Computed values

rhombohedral Te2P2S [R-3m] by r²SCAN+D4 -> volume 23.3 Å³ per atom
tetragonal RuIn3 [P42/mnm], uniaxial strain ε = +0.8% along [110] by HISS -> volume 22.0 Å³ per atom
trigonal Co2Sn2Ge [P-3m1] by DFT-HSE06 -> volume 15.8 Å³ per atom
cubic SrAu5 [F-43m] by PET-OMAD-S (machine-learned potential) -> volume 19.8 Å³ per atom [measured: SrAu5 (P6/mmm): volume 21.10 Å³/atom (diffraction)]